With r²SCAN, we obtain for C3Cl2Li6 (P21/c, no. 14) (temperature: 300) a largest principal value of the r2SCAN BTE lattice thermal conductivity tensor at 300 K of 2.42 W/mK, a mean κ_lat at 300 K with no phonon–isotope scattering (r2SCAN phonon BTE) of 2.24 W/mK, a r2SCAN BTE 4ph share of heat-carrying phonon scattering at T = 300 K of 13.4 %, a κ-weighted median phonon MFP (r2SCAN, BTE, 300 K) of 13.6 nm, a κ_lat along the a axis at 300 K from the phonon Boltzmann equation in r2SCAN of 2.18 W/mK and a phonon thermal conductivity along b at 300 K from r²SCAN Boltzmann transport calculations of 2.42 W/mK. Calculations on Ge9N10O3 (P63, no. 173) with r²SCAN yield a largest principal value of the r2SCAN BTE lattice thermal conductivity tensor at 300 K of 42.93 W/mK. Calculations on Mg3Po4Zn (P-43m, no. 215) (temperature: 300) with r2SCAN+rVV10 yield a largest principal value of the r2SCAN BTE lattice thermal conductivity tensor at 300 K of 5.14 W/mK, a mean κ_lat at 300 K with no phonon–isotope scattering (r2SCAN phonon BTE) of 5.17 W/mK, a 4-phonon to total scattering rate ratio τ_4ph⁻¹/τ_tot⁻¹ for heat-carrying modes at 300 K (r2SCAN with dispersion correction) of 23 %, a κ-weighted median phonon MFP (r2SCAN, BTE, 300 K) of 137.0 nm, a κ_lat along the a axis at 300 K from the phonon Boltzmann equation in r2SCAN of 5.14 W/mK and a phonon thermal conductivity along b at 300 K from r²SCAN Boltzmann transport calculations of 5.14 W/mK. Calculations on Ca2Be3N3F (Cmce) (temperature: 300, grain: 20) with r²SCAN yield a largest principal value of the r2SCAN BTE lattice thermal conductivity tensor at 300 K of 10.17 W/mK, a mean κ_lat at 300 K with no phonon–isotope scattering (r2SCAN phonon BTE) of 7.74 W/mK, a r2SCAN BTE 4ph share of heat-carrying phonon scattering at T = 300 K of 12.5 %, a κ-weighted median phonon MFP (r2SCAN, BTE, 300 K) of 8.8 nm, a κ_lat along the a axis at 300 K from the phonon Boltzmann equation in r2SCAN of 2.98 W/mK and a phonon thermal conductivity along b at 300 K from r²SCAN Boltzmann transport calculations of 10.17 W/mK. With r²SCAN, we obtain for Cd2GeP4Sn (I-4, no. 82) a largest principal value of the r2SCAN BTE lattice thermal conductivity tensor at 300 K of 13.96 W/mK. Calculations on FeH6LiY (F-43m, no. 216) (temperature: 300) with r²SCAN yield a largest principal value of the r2SCAN BTE lattice thermal conductivity tensor at 300 K of 4.15 W/mK, a mean κ_lat at 300 K with no phonon–isotope scattering (r2SCAN phonon BTE) of 4.17 W/mK, a r2SCAN BTE 4ph share of heat-carrying phonon scattering at T = 300 K of 19.0 %, a κ-weighted median phonon MFP (r2SCAN, BTE, 300 K) of 21.3 nm, a κ_lat along the a axis at 300 K from the phonon Boltzmann equation in r2SCAN of 4.15 W/mK and a phonon thermal conductivity along b at 300 K from r²SCAN Boltzmann transport calculations of 4.15 W/mK. Calculations on O6Tm3Y (Ibca, no. 73) with r²SCAN yield a largest principal value of the r2SCAN BTE lattice thermal conductivity tensor at 300 K of 12.39 W/mK. With r²SCAN, we obtain for BiAs3O6 (P213) (temperature: 300) a largest principal value of the r2SCAN BTE lattice thermal conductivity tensor at 300 K of 0.38 W/mK, a mean κ_lat at 300 K with no phonon–isotope scattering (r2SCAN phonon BTE) of 0.38 W/mK, a r2SCAN BTE 4ph share of heat-carrying phonon scattering at T = 300 K of 21.9 %, a κ-weighted median phonon MFP (r2SCAN, BTE, 300 K) of 1.9 nm, a κ_lat along the a axis at 300 K from the phonon Boltzmann equation in r2SCAN of 0.38 W/mK and a phonon thermal conductivity along b at 300 K from r²SCAN Boltzmann transport calculations of 0.38 W/mK. With r²SCAN, we obtain for Ga2O9Tb4 (P21/c, no. 14) a largest principal value of the r2SCAN BTE lattice thermal conductivity tensor at 300 K of 2.70 W/mK. With r²SCAN, we obtain for rutile HfO2 (temperature: 300) a largest principal value of the r2SCAN BTE lattice thermal conductivity tensor at 300 K of 34.47 W/mK, a mean κ_lat at 300 K with no phonon–isotope scattering (r2SCAN phonon BTE) of 26.55 W/mK, a r2SCAN BTE 4ph share of heat-carrying phonon scattering at T = 300 K of 5.3 %, a κ-weighted median phonon MFP (r2SCAN, BTE, 300 K) of 54.5 nm, a κ_lat along the a axis at 300 K from the phonon Boltzmann equation in r2SCAN of 22.36 W/mK and a phonon thermal conductivity along b at 300 K from r²SCAN Boltzmann transport calculations of 22.36 W/mK. Experiment gives HfO2 (monoclinic, P21/c) a thermal conductivity of 1.14 W/(m K). Calculations on C9GeSi8 (I-4m2, no. 119) (temperature: 300) with r²SCAN yield a largest principal value of the r2SCAN BTE lattice thermal conductivity tensor at 300 K of 217.73 W/mK, a mean κ_lat at 300 K with no phonon–isotope scattering (r2SCAN phonon BTE) of 233.49 W/mK, a r2SCAN BTE 4ph share of heat-carrying phonon scattering at T = 300 K of 1.0 %, a κ-weighted median phonon MFP (r2SCAN, BTE, 300 K) of 728.3 nm, a κ_lat along the a axis at 300 K from the phonon Boltzmann equation in r2SCAN of 186.00 W/mK and a phonon thermal conductivity along b at 300 K from r²SCAN Boltzmann transport calculations of 186.00 W/mK. With r²SCAN, we obtain for AlCl3 (R-3c, no. 167) (temperature: 300) a largest principal value of the r2SCAN BTE lattice thermal conductivity tensor at 300 K of 6.15 W/mK, a mean κ_lat at 300 K with no phonon–isotope scattering (r2SCAN phonon BTE) of 4.65 W/mK, a r2SCAN BTE 4ph share of heat-carrying phonon scattering at T = 300 K of 4.9 %, a κ-weighted median phonon MFP (r2SCAN, BTE, 300 K) of 16.1 nm, a κ_lat along the a axis at 300 K from the phonon Boltzmann equation in r2SCAN of 3.81 W/mK and a phonon thermal conductivity along b at 300 K from r²SCAN Boltzmann transport calculations of 3.81 W/mK. With r²SCAN, we obtain for AsAuC4Si3 (P3m1, no. 156) (temperature: 300) a largest principal value of the r2SCAN BTE lattice thermal conductivity tensor at 300 K of 149.49 W/mK, a mean κ_lat at 300 K with no phonon–isotope scattering (r2SCAN phonon BTE) of 122.54 W/mK, a r2SCAN BTE 4ph share of heat-carrying phonon scattering at T = 300 K of 9.6 %, a κ-weighted median phonon MFP (r2SCAN, BTE, 300 K) of 169.5 nm, a κ_lat along the a axis at 300 K from the phonon Boltzmann equation in r2SCAN of 149.49 W/mK and a phonon thermal conductivity along b at 300 K from r²SCAN Boltzmann transport calculations of 149.49 W/mK. With r²SCAN, we obtain for Al2C3N6 (R-3c, no. 167) a largest principal value of the r2SCAN BTE lattice thermal conductivity tensor at 300 K of 19.02 W/mK. With r²SCAN, we obtain for MoNa4O5 (P21/c, no. 14) (temperature: 300) a largest principal value of the r2SCAN BTE lattice thermal conductivity tensor at 300 K of 2.41 W/mK, a mean κ_lat at 300 K with no phonon–isotope scattering (r2SCAN phonon BTE) of 2.16 W/mK, a r2SCAN BTE 4ph share of heat-carrying phonon scattering at T = 300 K of 10.8 %, a κ-weighted median phonon MFP (r2SCAN, BTE, 300 K) of 25.9 nm, a κ_lat along the a axis at 300 K from the phonon Boltzmann equation in r2SCAN of 1.74 W/mK and a phonon thermal conductivity along b at 300 K from r²SCAN Boltzmann transport calculations of 2.37 W/mK. With r²SCAN, we obtain for NaZnSnSb (P212121) (temperature: 300) a largest principal value of the r2SCAN BTE lattice thermal conductivity tensor at 300 K of 1.38 W/mK, a mean κ_lat at 300 K with no phonon–isotope scattering (r2SCAN phonon BTE) of 1.17 W/mK, a r2SCAN BTE 4ph share of heat-carrying phonon scattering at T = 300 K of 10.1 %, a κ-weighted median phonon MFP (r2SCAN, BTE, 300 K) of 31.0 nm, a κ_lat along the a axis at 300 K from the phonon Boltzmann equation in r2SCAN of 1.14 W/mK and a phonon thermal conductivity along b at 300 K from r²SCAN Boltzmann transport calculations of 0.97 W/mK. With r²SCAN, we obtain for CaMg2Bi2 (P-3m1) (temperature: 300, grain: 50) a largest principal value of the r2SCAN BTE lattice thermal conductivity tensor at 300 K of 4.86 W/mK, a mean κ_lat at 300 K with no phonon–isotope scattering (r2SCAN phonon BTE) of 4.76 W/mK, a r2SCAN BTE 4ph share of heat-carrying phonon scattering at T = 300 K of 11.2 %, a κ-weighted median phonon MFP (r2SCAN, BTE, 300 K) of 62.8 nm, a κ_lat along the a axis at 300 K from the phonon Boltzmann equation in r2SCAN of 4.67 W/mK and a phonon thermal conductivity along b at 300 K from r²SCAN Boltzmann transport calculations of 4.67 W/mK. In the lab, it shows a thermal conductivity of 2.91 W/(m K) (polycrystal, 295 K, less the electrons' part, measured total less Wiedemann-Franz electronic part). Calculations on Al2GeMgN4 (Pmn21, no. 31) (temperature: 300) with r²SCAN yield a largest principal value of the r2SCAN BTE lattice thermal conductivity tensor at 300 K of 93.88 W/mK, a mean κ_lat at 300 K with no phonon–isotope scattering (r2SCAN phonon BTE) of 98.97 W/mK, a r2SCAN BTE 4ph share of heat-carrying phonon scattering at T = 300 K of 1.6 %, a κ-weighted median phonon MFP (r2SCAN, BTE, 300 K) of 368.2 nm, a κ_lat along the a axis at 300 K from the phonon Boltzmann equation in r2SCAN of 91.42 W/mK and a phonon thermal conductivity along b at 300 K from r²SCAN Boltzmann transport calculations of 85.24 W/mK. Calculations on coesite (O2Si) (C2/c, no. 15) with r²SCAN yield a largest principal value of the r2SCAN BTE lattice thermal conductivity tensor at 300 K of 11.65 W/mK. Calculations on O3PdZn2 (P-4m2, no. 115) (temperature: 300) with r²SCAN yield a largest principal value of the r2SCAN BTE lattice thermal conductivity tensor at 300 K of 31.33 W/mK, a mean κ_lat at 300 K with no phonon–isotope scattering (r2SCAN phonon BTE) of 28.12 W/mK, a r2SCAN BTE 4ph share of heat-carrying phonon scattering at T = 300 K of 11.0 %, a κ-weighted median phonon MFP (r2SCAN, BTE, 300 K) of 57.9 nm, a κ_lat along the a axis at 300 K from the phonon Boltzmann equation in r2SCAN of 31.33 W/mK and a phonon thermal conductivity along b at 300 K from r²SCAN Boltzmann transport calculations of 31.33 W/mK. Calculations on wurtzite-kesterite Cu2S4SiZn with r²SCAN yield a largest principal value of the r2SCAN BTE lattice thermal conductivity tensor at 300 K of 6.72 W/mK. Calculations on chalcopyrite GeMgP2 (temperature: 300) with r²SCAN yield a largest principal value of the r2SCAN BTE lattice thermal conductivity tensor at 300 K of 25.87 W/mK, a mean κ_lat at 300 K with no phonon–isotope scattering (r2SCAN phonon BTE) of 25.00 W/mK, a r2SCAN BTE 4ph share of heat-carrying phonon scattering at T = 300 K of 6.4 %, a κ-weighted median phonon MFP (r2SCAN, BTE, 300 K) of 198.0 nm, a κ_lat along the a axis at 300 K from the phonon Boltzmann equation in r2SCAN of 22.57 W/mK and a phonon thermal conductivity along b at 300 K from r²SCAN Boltzmann transport calculations of 22.57 W/mK. Calculations on ScNb3O6 (P6322) (temperature: 300) with r²SCAN yield a largest principal value of the r2SCAN BTE lattice thermal conductivity tensor at 300 K of 33.01 W/mK, a mean κ_lat at 300 K with no phonon–isotope scattering (r2SCAN phonon BTE) of 25.90 W/mK, a r2SCAN BTE 4ph share of heat-carrying phonon scattering at T = 300 K of 2.1 %, a κ-weighted median phonon MFP (r2SCAN, BTE, 300 K) of 67.1 nm, a κ_lat along the a axis at 300 K from the phonon Boltzmann equation in r2SCAN of 33.01 W/mK and a phonon thermal conductivity along b at 300 K from r²SCAN Boltzmann transport calculations of 33.01 W/mK. With r2SCAN+D4, we obtain for SSi (Cmc21, no. 36) a largest principal value of the r2SCAN BTE lattice thermal conductivity tensor at 300 K of 16.34 W/mK. With r²SCAN, we obtain for wurtzite-derived GeMgN2 (temperature: 300) a largest principal value of the r2SCAN BTE lattice thermal conductivity tensor at 300 K of 67.65 W/mK, a mean κ_lat at 300 K with no phonon–isotope scattering (r2SCAN phonon BTE) of 72.23 W/mK, a r2SCAN BTE 4ph share of heat-carrying phonon scattering at T = 300 K of 1.9 %, a κ-weighted median phonon MFP (r2SCAN, BTE, 300 K) of 280.3 nm, a κ_lat along the a axis at 300 K from the phonon Boltzmann equation in r2SCAN of 62.60 W/mK and a phonon thermal conductivity along b at 300 K from r²SCAN Boltzmann transport calculations of 66.10 W/mK. With r²SCAN, we obtain for CsKAs (R-3m) (temperature: 300) a largest principal value of the r2SCAN BTE lattice thermal conductivity tensor at 300 K of 0.49 W/mK, a mean κ_lat at 300 K with no phonon–isotope scattering (r2SCAN phonon BTE) of 0.47 W/mK, a r2SCAN BTE 4ph share of heat-carrying phonon scattering at T = 300 K of 14.9 %, a κ-weighted median phonon MFP (r2SCAN, BTE, 300 K) of 2.6 nm, a κ_lat along the a axis at 300 K from the phonon Boltzmann equation in r2SCAN of 0.49 W/mK and a phonon thermal conductivity along b at 300 K from r²SCAN Boltzmann transport calculations of 0.49 W/mK. With r²SCAN, we obtain for AlLiS2 (P-4m2, no. 115) (temperature: 300) a largest principal value of the r2SCAN BTE lattice thermal conductivity tensor at 300 K of 47.27 W/mK, a mean κ_lat at 300 K with no phonon–isotope scattering (r2SCAN phonon BTE) of 38.38 W/mK, a r2SCAN BTE 4ph share of heat-carrying phonon scattering at T = 300 K of 11.0 %, a κ-weighted median phonon MFP (r2SCAN, BTE, 300 K) of 79.1 nm, a κ_lat along the a axis at 300 K from the phonon Boltzmann equation in r2SCAN of 47.27 W/mK and a phonon thermal conductivity along b at 300 K from r²SCAN Boltzmann transport calculations of 47.27 W/mK. With r²SCAN, we obtain for ZnAl2O4 spinel (Fd-3m) a largest principal value of the r2SCAN BTE lattice thermal conductivity tensor at 300 K of 29.10 W/mK. With r²SCAN, we obtain for AgBa4Hf2Nb4O24Rb3Zr2 (Cmm2, no. 35) a largest principal value of the r2SCAN BTE lattice thermal conductivity tensor at 300 K of 3.01 W/mK. With r²SCAN, we obtain for Mg4O12Ta2W (R-3, no. 148) (temperature: 300) a largest principal value of the r2SCAN BTE lattice thermal conductivity tensor at 300 K of 6.79 W/mK, a mean κ_lat at 300 K with no phonon–isotope scattering (r2SCAN phonon BTE) of 6.66 W/mK, a r2SCAN BTE 4ph share of heat-carrying phonon scattering at T = 300 K of 3.1 %, a κ-weighted median phonon MFP (r2SCAN, BTE, 300 K) of 61.8 nm, a κ_lat along the a axis at 300 K from the phonon Boltzmann equation in r2SCAN of 6.55 W/mK and a phonon thermal conductivity along b at 300 K from r²SCAN Boltzmann transport calculations of 6.55 W/mK. With r²SCAN, we obtain for CuNbMoTe4 (Pbcm) (temperature: 300) a largest principal value of the r2SCAN BTE lattice thermal conductivity tensor at 300 K of 10.33 W/mK, a mean κ_lat at 300 K with no phonon–isotope scattering (r2SCAN phonon BTE) of 8.38 W/mK, a r2SCAN BTE 4ph share of heat-carrying phonon scattering at T = 300 K of 3.6 %, a κ-weighted median phonon MFP (r2SCAN, BTE, 300 K) of 130.4 nm, a κ_lat along the a axis at 300 K from the phonon Boltzmann equation in r2SCAN of 10.33 W/mK and a phonon thermal conductivity along b at 300 K from r²SCAN Boltzmann transport calculations of 4.11 W/mK. Calculations on zinc-blende CSi (temperature: 300, grain: 20) with r2SCAN+rVV10 yield a largest principal value of the r2SCAN BTE lattice thermal conductivity tensor at 300 K of 501.03 W/mK, a mean κ_lat at 300 K with no phonon–isotope scattering (r2SCAN phonon BTE) of 585.15 W/mK, a r2SCAN BTE 4ph share of heat-carrying phonon scattering at T = 300 K of 1.0 %, a κ-weighted median phonon MFP (r2SCAN, BTE, 300 K) of 517.1 nm, a κ_lat along the a axis at 300 K from the phonon Boltzmann equation in r2SCAN of 501.03 W/mK and a phonon thermal conductivity along b at 300 K from r²SCAN Boltzmann transport calculations of 501.03 W/mK. As measured, it has a thermal conductivity of 490 W/(m K) (β (3C), single crystal, 300 K).